Relaxed structures from a DFT study of interstitial Ta in LaAlO3 (R-3c)

They can include metastable forms and reference structures, such as a clean host or a free molecule. Learned potentials proposed many of the starting structures, and made any amorphous part.

A periodic cell (Al40La40O120Ta, atomic moments summing to 0.8 μB), relaxed in r2SCAN:
201
Lattice="-2.6844 -4.6495 13.1107 8.0532 7.7492 8.7405 -13.4219 1.5498 4.3702" pbc="T T T"
Al -0.009 0.002 0.093
La -5.366 0.012 3.26
O -2.801 0 3.284
La -0.007 -0.004 3.306
O -1.251 2.207 3.327
O 1.434 2.431 3.251
Al -8.039 1.576 4.365
Al -2.687 1.556 4.375
O -9.487 0.881 5.425
O -4.118 0.916 5.422
O 1.238 0.877 5.425
O -6.801 0.711 5.484
O -1.444 0.659 5.5
La -5.369 3.122 5.461
O -2.581 3.104 5.464
La 0 3.096 5.462
O 2.774 3.083 5.467
Al -5.364 0.085 6.534
Al 2.687 4.637 6.547
Al -10.755 0.003 6.579
Al -0.002 0.007 6.559
O -9.343 -0.662 7.624
O -3.946 -0.651 7.604
La -8.053 1.547 7.649
O -5.436 1.593 7.626
La -2.675 1.578 7.643
O -0.089 1.561 7.639
O -6.61 3.988 7.606
O -1.232 3.978 7.594
O 4.129 3.984 7.607
O -1.228 -0.844 7.692
O -6.716 -0.695 7.698
O -10.848 1.544 7.665
O -9.306 3.745 7.682
O -3.917 3.79 7.701
O 1.447 3.767 7.682
La 5.384 6.192 7.659
Al -10.742 3.092 8.747
Al -5.369 3.096 8.738
Al 0.005 3.101 8.73
Al -8.121 -1.509 8.779
Al -2.616 -1.443 8.751
O -13.331 -0.008 9.844
La -10.76 0.004 9.848
La -5.392 0.005 9.817
O -2.56 0.047 9.806
La 0.02 0.012 9.837
O -6.82 2.403 9.775
O -1.431 2.449 9.795
La -8.062 4.614 9.835
La -2.685 4.646 9.825
O 0.112 4.649 9.813
La 2.691 4.648 9.802
O -4.02 6.888 9.78
O 1.26 7.1 9.788
O 6.614 7.083 9.832
O -1.372 -2.377 9.889
O -4.08 -2.102 9.926
O -8.012 0.001 9.865
O -9.505 2.216 9.883
O -4.126 2.207 9.871
O 1.251 2.211 9.854
O -5.301 4.6 9.851
O -1.394 6.855 9.852
O 3.94 6.861 9.857
Al -8.068 1.544 10.93
Al -2.686 1.543 10.919
Al -5.373 6.108 10.943
Al 0.019 6.19 10.897
Al 5.369 6.196 10.924
Al -5.423 -3.062 11.03
O 1.446 5.535 11.933
O -3.948 -3.778 12.045
La -13.418 -1.555 12.025
O -10.835 -1.553 12.028
La -2.663 -1.573 12.021
La -8.075 -1.537 12.036
O -0.051 -1.537 12.037
O -3.932 0.628 12.038
O -11.982 0.887 11.982
O -6.62 0.879 11.975
O -1.249 0.862 11.963
La -10.737 3.098 12.014
O -8.155 3.089 12.013
La -5.368 3.07 12.017
O -2.785 3.072 12.024
La -0.007 3.084 11.99
O 2.594 3.103 11.969
O 4.124 5.31 12.016
O -3.936 5.481 11.992
O -0.101 7.737 12.028
O -5.508 -1.553 12.068
O -9.308 0.669 12.07
O 1.439 0.68 12.052
O -6.618 5.277 12.055
O -1.251 5.313 12.051
O -5.443 7.671 12.115
La -2.628 7.696 12.062
Al 2.694 4.641 13.013
Al -10.734 0.006 13.117
Al -5.373 -0.005 13.114
Al 0 -0.003 13.108
Al -8.05 4.637 13.102
Al -2.698 4.618 13.112
O 1.183 3.93 14.045
O 2.761 6.271 14.103
La -10.715 -3.094 14.2
O -7.95 -3.087 14.201
La -5.374 -3.102 14.231
O -2.594 -3.108 14.247
O -9.481 -0.877 14.242
O -4.125 -0.891 14.249
O -12.143 -0.651 14.176
O -1.438 -0.686 14.165
O -6.81 -0.633 14.191
La -8.059 1.549 14.203
La -2.701 1.519 14.188
O 0.052 1.531 14.18
O -10.636 1.558 14.201
O -5.25 1.553 14.177
La 2.665 1.568 14.197
O -6.81 3.748 14.239
O -1.473 3.747 14.241
O 3.949 3.773 14.173
O -9.486 3.987 14.15
O -4.129 3.986 14.175
O -7.936 6.194 14.193
La -5.371 6.182 14.217
O -2.583 6.206 14.189
La -0.055 6.245 14.154
La 5.356 6.201 14.188
O -4.13 8.41 14.287
Al -2.69 -1.56 15.305
Al -13.35 -1.496 15.324
Al -8.052 -1.541 15.3
Al -0.071 3.039 15.264
Al -10.732 3.104 15.283
Al -5.369 3.085 15.288
La 2.234 4.876 16.022
O -11.948 -2.202 16.347
O -6.611 -2.203 16.35
O -9.296 2.436 16.339
O -3.94 2.421 16.346
O 1.373 2.37 16.328
O 5.431 4.73 16.284
O -9.292 -2.441 16.413
La -10.721 0.025 16.399
O -8.171 -0.008 16.41
La -5.361 -0.003 16.385
O -2.784 -0.015 16.387
La -0.019 -0.017 16.38
O -6.611 2.178 16.397
O -1.278 2.195 16.411
La -8.047 4.645 16.357
O -5.471 4.631 16.388
La -2.706 4.639 16.387
O -0.175 4.652 16.378
O -3.944 6.843 16.43
O -6.623 7.082 16.361
O -14.604 -2.386 16.543
Al 2.618 1.437 17.467
Al -8.048 1.549 17.474
Al -2.687 1.538 17.471
Ta 4.027 3.871 17.48
Al -5.371 6.189 17.482
O 1.23 0.837 18.526
O -9.489 0.917 18.55
O -4.113 0.875 18.518
O -7.911 3.097 18.521
O -6.79 5.517 18.505
O -1.463 5.539 18.54
La -13.414 -1.54 18.597
O -10.635 -1.527 18.563
O -12.172 0.683 18.625
O -6.801 0.663 18.611
O -1.439 0.657 18.607
La -5.345 3.081 18.553
O -2.586 3.097 18.559
La -0.002 3.099 18.562
O -4.128 5.305 18.618
O 1.229 5.351 18.624
O 2.623 3.014 18.674
Al -7.997 4.606 19.558
Al -10.735 0.001 19.668
Al -5.353 0 19.657
Al -2.684 4.646 19.664
O -5.411 1.543 20.722
La -2.661 1.54 20.741
O -0.089 1.551 20.744
O -9.34 3.646 20.663
O -6.596 3.943 20.705
O -1.238 3.989 20.709
O -10.861 1.497 20.782
La -8.029 1.539 20.77
O -3.905 3.754 20.788
O 1.423 3.776 20.824
Al -5.3 3.053 21.808
Al 0.004 3.104 21.846
O -9.475 2.194 22.984
O -5.193 4.641 22.951
La -7.602 4.416 23.308

A periodic cell (Al16La16O48Ta, charge +2, atomic moments summing to 0.8 μB), relaxed in r2SCAN with forces of up to 0.27 eV/Å left:
81
Lattice="-5.3688 3.0997 8.7405 -5.3688 -3.0997 -8.7405 0 -6.1993 8.7405" pbc="T T T"
La -5.33 -3.314 -5.594
O -5.253 -4.665 -3.29
O -6.788 -2.537 -3.32
O -3.847 -2.435 -3.16
Al -5.375 -3.214 -2.115
La -5.422 -6.18 -1.098
O -6.706 -4 -1.124
O -5.492 -1.587 -1.104
La -2.653 -1.569 -1.092
La -8.025 -1.521 -1.105
O -4.067 -3.857 -1.005
Al -8.02 -4.607 0.048
Al -2.742 -4.617 0.043
O -5.274 -7.627 0.893
La -5.38 -3.051 1.048
O -7.967 -2.985 0.984
O -2.521 -3.015 1.01
O -3.981 -0.78 0.983
O -9.377 -0.721 1.099
O -6.671 -0.655 1.14
O -6.703 -5.326 1.215
O -1.316 -0.634 1.201
O -4.065 -5.191 1.284
Al -5.36 -6.216 2.1
Al -8.011 -1.538 2.162
Al -2.698 -1.546 2.163
O -6.712 -7.221 3.086
O -3.913 -7.062 3.097
O -4.027 -2.474 3.122
O -9.391 -2.406 3.205
O -6.678 -2.339 3.208
La -5.373 0.047 3.229
La -8.013 -4.612 3.325
La -2.693 -4.645 3.292
O -1.349 -2.279 3.31
O -8.042 -0.069 3.339
O -2.911 -0.059 3.321
O -5.491 -4.764 3.72
Al -5.344 -2.917 4.297
Al -7.91 1.521 4.325
Al -2.724 1.492 4.321
Al -0.008 -3.119 4.387
La -5.291 -7.032 4.947
O -2.637 -6.152 5.34
O -5.202 -1.356 5.295
O -9.426 -3.935 5.437
O -6.627 0.851 5.448
O -7.585 -5.977 5.459
O -3.978 -3.702 5.523
La -8.071 -1.481 5.458
La -2.674 -1.544 5.477
O -1.35 -3.782 5.551
O -6.823 -3.446 5.603
O -3.977 1.049 5.593
Ta -5.552 -4.877 6.142
Al -5.332 0.084 6.526
Al -8.199 -4.564 6.619
Al -2.653 -4.628 6.561
O -9.415 -5.587 7.512
O -4.128 -5.434 7.493
O -6.761 -0.82 7.537
O -1.405 -5.481 7.638
O -3.999 -0.727 7.627
O -6.733 -5.267 7.786
O -8.3 -3.128 7.792
O -2.711 -3.149 7.806
O -5.476 1.489 7.77
La -5.359 -2.739 7.9
Al -5.356 -6.187 8.76
La -8.037 -4.633 9.838
O -5.172 -4.588 9.839
La -2.674 -4.644 9.813
O -6.743 -2.322 9.854
O -4.022 -2.145 9.944
La -5.357 0.05 9.856
Al -5.335 -3.061 10.979
O -6.641 -3.97 11.945
O -3.96 -3.736 12.108
O -5.512 -1.562 12.082
La -5.42 -3.077 14.19
Al -5.37 -3.087 17.451

A periodic cell (Al16La16O48Ta, charge +5), relaxed in HSE06 with forces of up to 0.11 eV/Å left:
81
Lattice="-5.3688 3.0997 8.7405 -5.3688 -3.0997 -8.7405 0 -6.1993 8.7405" pbc="T T T"
Al -5.38 -3.126 -8.661
La -5.369 -3.135 -5.399
O -5.18 -4.617 -3.261
O -6.695 -2.386 -3.271
O -4.002 -2.179 -3.092
Al -5.417 -3.086 -2.114
O -6.716 -4.002 -1.132
La -5.493 -6.173 -0.991
La -8.052 -1.701 -1.016
O -5.558 -1.585 -0.981
O -4.021 -3.78 -0.947
La -2.648 -1.462 -0.915
Al -8.046 -4.656 0.006
Al -5.345 -0.035 0.073
Al -2.689 -4.635 0.161
O -5.187 -7.701 1.024
O -7.936 -3.069 1.045
O -6.704 -5.497 1.085
La -5.358 -3.112 1.139
O -2.515 -3.064 1.132
O -9.382 -0.775 1.114
O -4.022 -0.841 1.132
O -1.345 -0.66 1.249
O -6.714 -0.632 1.21
O -4.031 -5.288 1.262
Al -8.047 -1.491 2.129
Al -5.313 -6.247 2.216
Al -2.682 -1.584 2.267
La -8.017 -5.217 3.005
O -6.73 -7.191 3.168
O -9.337 -2.455 3.23
O -4.041 -2.494 3.233
O -4.024 -6.998 3.339
La -2.683 -4.64 3.317
O -6.765 -2.346 3.308
La -5.355 -0.022 3.326
O -5.536 -4.766 3.435
O -1.32 -2.294 3.362
O -8.155 -0.064 3.434
O -2.85 -0.123 3.424
Al -8.058 -3 4.267
Al -2.684 -7.729 4.408
Al -5.295 -3.106 4.408
Al -0.078 -3.108 4.406
Al -2.676 1.42 4.423
O -9.287 -3.841 5.27
O -7.851 -6.174 5.374
O -2.593 -6.125 5.405
O -5.257 -1.458 5.415
La -5.234 -6.275 5.49
O -4.081 -3.904 5.546
O -6.831 -3.557 5.455
La -2.686 -1.576 5.496
O -1.3 -3.786 5.613
O -6.705 0.834 5.572
O -4.011 0.933 5.623
La -8.069 -1.044 5.897
Ta -8.049 -4.692 6.641
Al -2.683 -4.66 6.597
Al -5.306 0.027 6.624
O -9.456 -5.563 7.54
O -4.002 -5.576 7.632
O -1.344 -5.44 7.712
O -6.623 -5.344 7.679
O -2.774 -3.165 7.748
O -6.666 -0.88 7.707
O -4.004 -0.783 7.687
O -8.248 -3.101 7.756
La -5.243 -3.048 7.759
O -5.46 1.481 7.814
La -2.702 -4.803 9.806
O -5.247 -4.632 9.802
O -6.745 -2.419 9.866
O -4.057 -2.271 9.881
La -5.381 -0.016 9.88
La -8.055 -4.656 10.021
Al -5.422 -3.147 10.95
O -6.696 -4.026 12.014
O -4.032 -3.939 12.056
O -5.494 -1.626 12.106
La -5.494 -3.174 14.192

A periodic cell (Al16La16O48Ta, charge +4, net moment 1 μB), relaxed in HSE06 with forces of up to 0.10 eV/Å left:
81
Lattice="-5.3688 3.0997 8.7405 -5.3688 -3.0997 -8.7405 0 -6.1993 8.7405" pbc="T T T"
Al -5.375 -3.127 -8.666
La -5.348 -3.153 -5.386
O -5.164 -4.626 -3.269
O -6.693 -2.407 -3.294
O -4.03 -2.128 -3.094
Al -5.432 -3.088 -2.117
O -6.725 -4.02 -1.159
La -5.482 -6.162 -1
La -8.058 -1.689 -1.031
O -5.586 -1.585 -0.987
O -4.077 -3.783 -0.879
La -2.648 -1.464 -0.917
Al -8.046 -4.657 0
Al -5.346 -0.034 0.071
Al -2.687 -4.651 0.184
O -5.209 -7.702 1.014
O -7.933 -3.054 0.993
O -6.698 -5.472 1.091
La -5.363 -3.111 1.143
O -4.01 -0.85 1.108
O -9.368 -0.757 1.117
O -2.52 -3.085 1.162
O -1.338 -0.674 1.244
O -6.699 -0.636 1.23
O -4.021 -5.32 1.267
Al -8.044 -1.52 2.124
Al -5.318 -6.258 2.216
Al -2.685 -1.582 2.266
La -8.002 -5.126 3.035
O -6.729 -7.176 3.168
O -9.366 -2.534 3.16
O -4.052 -2.475 3.24
O -4.026 -7.03 3.323
La -2.702 -4.641 3.315
O -6.771 -2.442 3.257
La -5.374 -0.031 3.338
O -5.491 -4.786 3.432
O -1.338 -2.282 3.381
O -8.149 -0.095 3.447
O -2.861 -0.101 3.395
Al -2.679 -7.723 4.396
Al -5.317 -3.112 4.398
Al -0.078 -3.119 4.397
Al -8.105 -2.841 4.359
Al -2.672 1.435 4.409
O -9.312 -3.929 5.243
O -7.834 -6.204 5.4
O -2.595 -6.105 5.377
O -6.799 -3.647 5.445
O -5.292 -1.457 5.411
La -5.243 -6.26 5.487
O -4.068 -3.879 5.542
La -2.696 -1.571 5.484
O -6.648 0.896 5.547
O -1.3 -3.776 5.627
O -3.991 0.916 5.615
La -8.044 -0.923 5.996
Ta -8.046 -4.679 6.618
Al -2.684 -4.659 6.597
Al -5.282 0.032 6.624
O -9.457 -5.553 7.542
O -4.014 -5.584 7.611
O -1.356 -5.462 7.706
O -6.65 -5.345 7.714
O -8.25 -3.094 7.745
O -3.983 -0.8 7.656
O -2.776 -3.183 7.77
La -5.253 -3.042 7.755
O -6.597 -0.886 7.791
O -5.425 1.48 7.814
La -2.693 -4.782 9.828
O -5.211 -4.635 9.806
O -6.75 -2.456 9.864
O -4.055 -2.246 9.895
La -5.38 -0.02 9.876
La -8.055 -4.665 10.009
Al -5.414 -3.147 10.955
O -6.701 -4.046 11.99
O -4.031 -3.899 12.074
O -5.559 -1.632 12.102
La -5.48 -3.154 14.188

A periodic cell (Al16La16O48Ta, charge +3), relaxed in HSE06:
81
Lattice="-5.3688 3.0997 8.7405 -5.3688 -3.0997 -8.7405 0 -6.1993 8.7405" pbc="T T T"
La -5.354 -3.148 -5.462
O -4.19 -2.122 -3.428
O -5.335 -4.602 -3.322
O -6.863 -2.387 -3.135
Al -5.4 -3.091 -2.314
O -3.77 -3.736 -1.393
La -2.313 -1.323 -1.401
La -5.366 -6.161 -1.105
La -8.09 -1.567 -1.088
O -5.299 -1.607 -1.052
O -6.513 -3.967 -0.934
Ta -4.152 -2.649 0.181
O -5.19 -7.557 0.949
O -4.115 -4.728 0.896
O -2.366 -2.916 0.921
O -8.25 -3.062 1.043
O -4.031 -0.877 1.06
O -6.767 -0.758 1.102
O -9.477 -0.736 1.167
O -1.374 -0.489 1.156
O -6.921 -5.597 1.253
La -6.114 -3.474 1.679
Al -8.16 -1.468 2.215
Al -2.602 -1.476 2.24
Al -5.457 -6.33 2.282
O -3.873 -6.808 3.072
O -4.02 -2.532 3.139
O -1.294 -2.274 3.224
O -6.601 -7.264 3.316
La -2.693 -4.62 3.258
O -9.39 -2.384 3.3
O -8.16 0.021 3.288
La -5.388 -0.002 3.309
La -8.266 -4.724 3.432
O -6.775 -2.206 3.43
O -2.855 -0.074 3.372
O -5.532 -4.812 3.472
Al -2.701 -7.715 4.282
Al -0.029 -3.077 4.375
Al -2.695 1.518 4.385
Al -5.35 -3.097 4.476
O -7.958 -6.139 5.375
O -2.587 -6.136 5.354
O -1.404 -3.74 5.437
La -8.026 -1.565 5.416
O -5.187 -1.499 5.366
La -5.374 -6.186 5.492
O -9.453 -3.913 5.509
O -4.06 -3.904 5.502
La -2.678 -1.565 5.453
O -6.771 0.667 5.465
O -4.134 0.965 5.451
O -6.742 -3.724 5.577
Al -2.656 -4.602 6.52
Al -5.301 -0.048 6.531
Al -8.043 -4.661 6.59
O -3.858 -0.736 7.5
O -9.296 -5.594 7.621
O -3.939 -5.497 7.636
O -6.632 -5.449 7.601
O -1.213 -5.354 7.553
La -5.303 -3.17 7.631
O -6.518 -1.025 7.627
O -2.702 -3.129 7.675
O -5.369 1.475 7.738
O -8.182 -3.195 7.764
Al -5.376 -6.174 8.736
Al -7.869 -1.676 8.67
Al -2.763 -1.602 8.692
Al -10.687 -6.127 8.757
O -4.191 -2.248 9.735
La -8.022 -4.721 9.831
O -5.296 -4.677 9.804
La -2.715 -4.65 9.818
La -5.32 0.001 9.832
O -6.85 -2.423 9.946
Al -5.392 -3.13 10.909
O -3.923 -3.808 11.936
O -6.59 -4.024 12.035
O -5.419 -1.585 12.058
La -5.322 -3.069 14.159

A periodic cell (Al16La16O48Ta, charge +2, net moment 1 μB), relaxed in HSE06 with forces of up to 0.15 eV/Å left:
81
Lattice="-5.3688 3.0997 8.7405 -5.3688 -3.0997 -8.7405 0 -6.1993 8.7405" pbc="T T T"
La -5.342 -3.234 -5.526
Al -5.369 -6.23 -4.317
O -6.726 -2.553 -3.364
O -5.181 -4.72 -3.202
O -3.935 -2.399 -3.198
Al -5.364 -3.193 -2.121
La -5.365 -6.197 -1.058
O -6.71 -3.981 -1.127
La -8.038 -1.554 -1.067
O -5.536 -1.554 -1.105
La -2.681 -1.584 -1.065
O -4.055 -3.772 -0.954
Al -10.727 0.003 0.008
Al -7.977 -4.626 0.057
Al -2.761 -4.626 0.053
Al -5.342 -0.086 0.133
O -6.71 -5.56 1.027
O -5.174 -7.773 1.106
O -7.828 -3.11 1.149
La -5.36 -3.127 1.124
O -9.417 -0.918 1.062
O -4.045 -0.938 1.072
O -4.062 -5.324 1.158
O -2.531 -3.11 1.165
O -6.726 -0.679 1.162
O -1.345 -0.695 1.177
Al -5.367 -6.204 2.125
Al -8.022 -1.565 2.208
Al -2.705 -1.562 2.224
O -6.737 -7.14 3.155
O -3.925 -6.916 3.252
La -8.039 -4.672 3.324
O -5.543 -4.664 3.269
La -2.669 -4.672 3.285
O -9.383 -2.433 3.254
O -4.001 -2.447 3.27
O -8.198 -0.016 3.267
La -5.37 -0.001 3.31
O -2.899 -0.017 3.282
O -6.683 -2.189 3.361
O -1.311 -2.21 3.369
Al -5.386 -3.041 4.299
Al -7.966 1.499 4.38
Al -2.75 1.499 4.375
La -5.384 -6.841 5.058
O -9.437 -4.032 5.424
O -4.001 -4.025 5.381
O -6.672 0.644 5.386
O -7.871 -6.247 5.505
O -2.505 -6.246 5.515
O -6.799 -3.759 5.472
O -1.365 -3.78 5.543
O -5.19 -1.574 5.539
La -2.689 -1.574 5.5
La -8.044 -1.542 5.494
O -4.017 0.854 5.558
Al -8.176 -4.656 6.566
Ta -5.364 -4.661 6.588
Al -2.551 -4.67 6.606
Al -5.363 0.066 6.553
O -9.362 -5.546 7.63
O -6.792 -0.728 7.63
O -5.546 1.592 7.634
O -3.928 -5.568 7.701
O -1.291 -5.294 7.748
O -8.223 -3.08 7.657
O -2.858 -3.079 7.667
O -6.726 -5.301 7.792
O -4.001 -0.574 7.796
La -5.343 -2.487 8.114
La -2.686 -4.652 9.846
La -8.058 -4.654 9.888
O -5.183 -4.663 9.904
O -6.802 -2.41 9.921
O -3.991 -2.186 10.017
La -5.385 0.106 9.959
Al -5.36 -3.122 11.048
O -6.665 -4.003 12.014
O -4.017 -3.767 12.145
O -5.552 -1.554 12.068
La -5.366 -3.13 14.232

A periodic cell (Al16La16O48Ta, charge +1, net moment 2 μB), relaxed in HSE06 with forces of up to 0.12 eV/Å left:
81
Lattice="-5.3688 3.0997 8.7405 -5.3688 -3.0997 -8.7405 0 -6.1993 8.7405" pbc="T T T"
La -5.366 -3.105 -5.465
Al -8.038 -1.568 -4.376
O -5.289 -4.597 -3.367
O -4.098 -2.178 -3.303
O -6.806 -2.387 -3.219
Al -5.426 -3.135 -2.279
La -2.206 -1.249 -1.497
O -3.948 -3.945 -1.237
La -5.36 -6.176 -1.084
O -6.651 -4.033 -1.09
La -8.063 -1.565 -1.087
O -5.538 -1.543 -1.109
Ta -4.028 -2.327 -0.002
O -5.274 -7.697 1.017
O -8.134 -3.044 1.022
O -4.119 -5.313 1.107
O -2.517 -3.11 1.105
O -6.806 -0.632 1.1
O -1.404 -0.619 1.086
O -6.865 -5.548 1.185
O -9.489 -0.791 1.187
O -4.106 -0.708 1.233
La -5.849 -3.401 1.491
Al -5.366 -6.277 2.209
Al -8.119 -1.507 2.206
Al -2.628 -1.518 2.275
O -3.94 -6.93 3.196
O -1.248 -2.266 3.214
O -6.616 -7.168 3.282
La -8.148 -4.686 3.344
La -2.7 -4.64 3.254
O -9.341 -2.469 3.287
O -3.956 -2.475 3.299
O -6.713 -2.222 3.342
O -8.181 -0.034 3.323
La -5.375 -0.013 3.283
O -5.485 -4.756 3.43
O -2.765 -0.056 3.363
Al -0.017 -3.084 4.372
Al -5.365 -3.098 4.451
O -2.569 -6.096 5.307
O -7.97 -6.142 5.381
O -5.242 -1.518 5.413
O -6.71 0.67 5.394
O -4.082 0.916 5.45
La -5.352 -6.212 5.484
O -9.483 -3.936 5.527
O -4.115 -3.921 5.541
O -6.796 -3.714 5.502
O -1.438 -3.684 5.454
La -8.049 -1.541 5.452
La -2.688 -1.548 5.461
Al -2.688 -4.575 6.528
Al -5.304 -0.046 6.531
Al -8.041 -4.644 6.573
O -3.935 -0.762 7.55
O -3.936 -5.538 7.63
O -6.624 -5.356 7.575
O -1.188 -5.304 7.551
La -5.366 -3.1 7.644
O -6.618 -0.921 7.636
O -9.274 -5.571 7.66
O -8.137 -3.173 7.73
O -2.78 -3.155 7.719
O -5.289 1.491 7.714
Al -5.419 -6.097 8.734
Al -8.004 -1.655 8.743
Al -2.751 -1.588 8.709
Al -10.672 -6.164 8.768
O -5.286 -4.58 9.748
La -8.057 -4.652 9.833
La -2.695 -4.675 9.819
O -4.149 -2.182 9.817
La -5.359 0.012 9.824
O -6.799 -2.395 9.902
Al -5.382 -3.108 10.905
O -6.627 -4.038 11.975
O -3.94 -3.817 11.95
O -5.452 -1.61 12.096
Al -8.058 -4.654 13.026
La -5.276 -3.065 14.133

A periodic cell (Al16La16O48Ta, net moment 1 μB), relaxed in HSE06 with forces of up to 0.11 eV/Å left:
81
Lattice="-5.3688 3.0997 8.7405 -5.3688 -3.0997 -8.7405 0 -6.1993 8.7405" pbc="T T T"
La -5.364 -3.105 -5.462
O -5.283 -4.608 -3.344
O -4.112 -2.195 -3.331
O -6.819 -2.414 -3.241
Al -5.429 -3.119 -2.27
La -2.265 -1.279 -1.445
O -3.943 -3.944 -1.233
O -5.576 -1.486 -1.179
La -5.363 -6.176 -1.08
O -6.654 -4.023 -1.091
La -8.053 -1.573 -1.086
Ta -4.027 -2.326 -0.002
O -5.29 -7.703 1.018
O -8.143 -3.041 1.02
O -4.112 -5.344 1.094
O -6.816 -0.634 1.082
O -1.4 -0.63 1.087
O -6.863 -5.544 1.188
O -2.478 -3.166 1.175
O -9.494 -0.789 1.196
O -4.111 -0.708 1.229
La -5.79 -3.373 1.442
Al -5.365 -6.271 2.205
Al -8.112 -1.513 2.202
Al -2.626 -1.534 2.266
O -3.934 -6.941 3.184
La -2.712 -4.642 3.246
O -1.236 -2.239 3.237
O -6.611 -7.16 3.286
La -8.114 -4.671 3.328
O -9.329 -2.464 3.302
O -3.942 -2.458 3.327
O -6.7 -2.214 3.332
O -8.167 -0.032 3.314
La -5.379 -0.02 3.284
O -2.771 -0.044 3.34
O -5.456 -4.757 3.431
Al -5.365 -3.096 4.443
Al -0.013 -3.089 4.376
Al -2.672 1.536 4.36
O -2.598 -6.095 5.306
O -7.962 -6.151 5.393
O -5.256 -1.521 5.422
O -6.723 0.661 5.404
O -4.094 0.912 5.435
La -5.342 -6.211 5.49
O -9.493 -3.951 5.529
O -6.805 -3.717 5.483
O -1.444 -3.691 5.45
La -8.043 -1.534 5.453
La -2.691 -1.546 5.458
O -4.12 -3.91 5.553
Al -2.689 -4.581 6.532
Al -5.311 -0.04 6.535
Al -8.045 -4.643 6.568
O -1.191 -5.308 7.549
O -3.929 -0.764 7.541
O -3.942 -5.507 7.642
O -6.626 -5.316 7.587
La -5.36 -3.101 7.648
O -9.271 -5.565 7.672
O -8.142 -3.156 7.71
O -2.764 -3.149 7.718
O -6.607 -0.918 7.655
O -5.28 1.488 7.717
Al -5.421 -6.105 8.72
Al -2.744 -1.581 8.713
Al -10.679 -6.171 8.764
Al -8.002 -1.647 8.757
La -2.69 -4.677 9.817
La -8.065 -4.649 9.829
O -5.281 -4.596 9.767
O -4.151 -2.188 9.805
La -5.37 0.019 9.822
O -6.797 -2.436 9.89
Al -5.378 -3.109 10.909
O -3.93 -3.801 11.949
O -6.617 -4.036 11.994
O -5.461 -1.601 12.084
Al -8.058 -4.656 13.034
La -5.309 -3.081 14.149

A periodic cell (Al16La16O48Ta, charge +3, net moment 2 μB), relaxed in HSE06 with forces of up to 0.14 eV/Å left:
81
Lattice="-5.3688 3.0997 8.7405 -5.3688 -3.0997 -8.7405 0 -6.1993 8.7405" pbc="T T T"
La -5.405 -3.135 -5.522
O -4.222 -2.215 -3.555
O -5.442 -4.656 -3.278
O -6.9 -2.437 -3.159
Al -5.378 -3.069 -2.402
O -3.642 -3.766 -1.475
La -2.373 -1.32 -1.311
O -5.206 -1.469 -1.238
La -5.325 -6.153 -1.116
La -8.042 -1.552 -1.091
O -6.199 -3.763 -0.798
Ta -4.361 -2.817 0.06
O -4.202 -4.907 0.837
O -2.512 -3.01 0.932
O -5.301 -7.601 0.985
O -6.839 -0.816 0.995
O -1.449 -0.57 1.016
O -8.269 -3.124 1.146
O -4.146 -1.036 1.052
O -9.544 -0.778 1.181
O -6.949 -5.514 1.316
La -6.064 -3.388 1.739
Al -5.427 -6.276 2.25
Al -8.185 -1.457 2.203
Al -2.683 -1.543 2.172
O -3.853 -6.805 3.045
O -1.278 -2.255 3.156
O -8.083 0.068 3.208
La -2.689 -4.64 3.265
O -3.97 -2.486 3.321
La -5.393 0.028 3.325
O -2.816 -0.032 3.25
O -6.579 -7.18 3.367
O -9.362 -2.32 3.377
O -6.73 -2.143 3.426
O -5.445 -4.767 3.463
La -8.258 -4.724 3.465
Al -2.707 -7.725 4.293
Al -0.043 -3.074 4.361
Al -2.699 1.512 4.374
Al -5.331 -3.103 4.527
O -1.46 -3.814 5.322
O -8.015 -6.185 5.437
O -2.697 -6.185 5.428
La -8.005 -1.57 5.389
La -2.71 -1.581 5.405
O -4.166 0.893 5.364
La -5.365 -6.19 5.471
O -9.49 -3.934 5.535
O -6.79 -3.785 5.483
O -5.257 -1.542 5.478
O -6.812 0.671 5.512
O -4.102 -3.922 5.609
Al -2.639 -4.587 6.547
Al -8.031 -4.661 6.598
Al -5.293 -0.033 6.558
O -1.168 -5.353 7.486
O -3.739 -0.675 7.503
O -6.574 -5.394 7.588
La -5.339 -3.175 7.644
O -2.526 -3.02 7.637
O -9.247 -5.538 7.711
O -8.076 -3.156 7.716
O -5.346 1.524 7.668
O -3.846 -5.4 7.793
O -6.418 -0.967 7.753
Al -5.357 -6.199 8.737
Al -10.696 -6.135 8.73
Al -7.859 -1.638 8.684
Al -2.786 -1.602 8.773
O -4.222 -2.325 9.671
La -8.025 -4.712 9.82
La -5.369 0.011 9.832
O -5.352 -4.749 9.902
La -2.695 -4.638 9.852
O -6.874 -2.449 9.974
Al -5.396 -3.131 10.92
O -3.906 -3.778 11.937
O -5.356 -1.541 12
O -6.565 -3.942 12.14
La -5.336 -3.089 14.172
